Al<sub>2</sub>CuLiS<sub>4</sub> (I-4, No. 82)
functional: hybrid DFT (HSE06)
conduction-band effective mass: 0.41 m₀

AgLi<sub>2</sub>Y (F-43m, No. 216)
functional: DFT-PBEsol
calculated VBM–CBM gap: 0.00 eV

Heusler Co<sub>2</sub>FeSi
functional: DFT (r2SCAN)
magnetization M: 1.50 Bohr magnetons per atom
measured: saturation moment per atom = 1.488 μB (full Heusler L21)

HfIr (P4/mmm, No. 123)
functional: optB88-vdW
DOS near E<sub>F</sub> (about ±0.4 eV): 0.768 states/eV per atom

LaMn<sub>4</sub>Zr (F-43m, No. 216), 1 + 1 superlattice
functional: DFT (LDA)
DOS near E<sub>F</sub> (about ±0.4 eV): 1.454 states/eV per atom
DOS spin polarization near E<sub>F</sub>: 14.61 %
largest local spin magnetic moment μ<sub>spin</sub>: 1.072 μB

Br<sub>6</sub>Cs<sub>2</sub>Mo (P-3m1, No. 164)
functional: AM05
magnetization M: 0.22 Bohr magnetons per atom

Na2ZnFeF6 (Amm2), 2 + 2 superlattice
functional: DFT-PBEsol
formation enthalpy: -2.33 eV/atom

NiTa (Pmma, No. 51)
functional: RPA@r2SCAN
formation enthalpy: -0.13 eV/atom

CoPtZr<sub>4</sub> (I422, No. 97)
functional: optB88-vdW
calculated VBM–CBM gap: 0.00 eV

CoFeIr<sub>4</sub>Mo<sub>2</sub> (Pmmm, No. 47), 2 + 2 superlattice
functional: DFT (r2SCAN)
calculated VBM–CBM gap: 0.00 eV

cubic Laves phase Mn<sub>2</sub>Zr
functional: rSCAN
DOS near E<sub>F</sub> (about ±0.4 eV): 1.064 states/eV per atom
DOS spin polarization near E<sub>F</sub>: 14.95 %
largest local spin magnetic moment μ<sub>spin</sub>: 1.728 μB

AsAuBa<sub>2</sub> (Fm-3m, No. 225)
functional: AM05
remark: doubtful: it includes the strain energy of another functional's geometry
formation enthalpy: -0.91 eV/atom

LuN<sub>2</sub>Ta (P6<sub>3</sub>/mmc, No. 194)
functional: DFT (r2SCAN)
atomic volume: 11.6 A^3/atom

MgSiAsP (P-4), 2 + 2 superlattice
functional: PBEsol+D3(BJ)
conduction-band effective mass: 0.35 m₀

GaLa<sub>6</sub>Mg<sub>4</sub>Sn (Cmmm, No. 65), 2 + 2 superlattice
functional: DFT-PBEsol
theoretical density: 5.353 g/cm^3
average nearest-neighbor distance: 3.286 Å
lattice parameter a: 5.439 Å
lattice constant b: 16.41 Å
unit cell dimension c: 15.56 Å
average nearest-neighbor distance around Sn (CN = 12): 3.543 Å

PY<sub>5</sub> (R-3m, No. 166)
functional: DFT (LDA)
DOS near E<sub>F</sub> (about ±0.4 eV): 1.324 states/eV per atom

L12-ordered CrPt<sub>3</sub>
functional: MS-B86bl
formation enthalpy: -0.34 eV/atom

As<sub>4</sub>Ir<sub>3</sub>La<sub>2</sub>Ni (P-4m2, No. 115)
functional: MACE-MPA-0 (machine-learned potential)
atomic volume: 18.9 A^3/atom

SZr (P6<sub>3</sub>/mmc, No. 194)
functional: DFT (r2SCAN)
DOS near E<sub>F</sub> (about ±0.4 eV): 0.380 states/eV per atom

SnPbBiSbO4Cl2 (Amm2), 1 + 1 superlattice
functional: PBE0@PBE
calculated VBM–CBM gap: 3.63 eV

NbPdTa (P4/mbm, No. 127), 1 + 1 superlattice
functional: DFT (r2SCAN)
DOS near E<sub>F</sub> (about ±0.4 eV): 0.868 states/eV per atom

Ba<sub>2</sub>HgO<sub>4</sub>Zn (P2/m, No. 10), 1 + 1 superlattice
functional: hybrid DFT (HSE06)
calculated VBM–CBM gap: 3.81 eV

ordered Ta<sub>0.5</sub>Nb<sub>0.5</sub>S<sub>2</sub> (P3m1, No. 156), 4 + 4 superlattice
functional: optB88-vdW
DOS near E<sub>F</sub> (about ±0.4 eV): 0.564 states/eV per atom

Ge<sub>2</sub>Mn<sub>2</sub>Mo<sub>2</sub>TaV (P-4m2, No. 115), 2 + 2 superlattice
functional: DFT-PBEsol
remark: doubtful
largest local spin magnetic moment μ<sub>spin</sub>: 1.713 μB

Cu<sub>3</sub>Sn (P6<sub>3</sub>/mmc, No. 194)
functional: DFT (r2SCAN)
theoretical density: 9.117 g/cm^3
average nearest-neighbor distance: 2.613 Å
lattice parameter a: 5.529 Å
unit cell dimension c: 4.257 Å
average nearest-neighbor distance around Cu (CN = 12): 2.703 Å
measured: Cu3Sn (orthorhombic Cu3Ti type, Pmmn): density = 8.9 g/cm³

Mn2C (I4/mcm, No. 140)
functional: MS-PBEl
remark: doubtful: the average over energy may be far from the value at the Fermi level itself, and can even change the other way
DOS near E<sub>F</sub> (about ±0.4 eV): 0.876 states/eV per atom

C<sub>3</sub>Hf<sub>4</sub>N<sub>3</sub>Y<sub>2</sub> (P2/m, No. 10), 1 + 1 superlattice
functional: DFT-PBEsol
calculated VBM–CBM gap: 0.00 eV

Pt2Si (I4/mmm)
functional: SCAN
remark: doubtful: it includes the strain energy of another functional's geometry
formation enthalpy: -0.90 eV/atom
measured: formation enthalpy = -190 kJ/mol (298.15 K, calorimetry)

CaGeMgN<sub>4</sub>Si (I-4, No. 82), 1 + 1 superlattice
functional: DFT-PBEsol
remark: doubtful
harmonic mean of the directional hole effective masses: 0.715 m₀

At<sub>2</sub>Pb, two-dimensional (2D) nanosheet, two layers, turned 180°, At over At
functional: r2SCAN+rVV10
ionisation energy: 5.95 eV

B<sub>3</sub>C<sub>2</sub>ErGd (Amm2, No. 38), 1 + 1 superlattice
functional: mBEEF
DOS near E<sub>F</sub> (about ±0.4 eV): 0.607 states/eV per atom
DOS spin polarization near E<sub>F</sub>: -56.00 %
largest local spin magnetic moment μ<sub>spin</sub>: 6.919 μB

SiZr<sub>2</sub> (I4/mcm, No. 140)
functional: DFT (r2SCAN)
DOS near E<sub>F</sub> (about ±0.4 eV): 0.523 states/eV per atom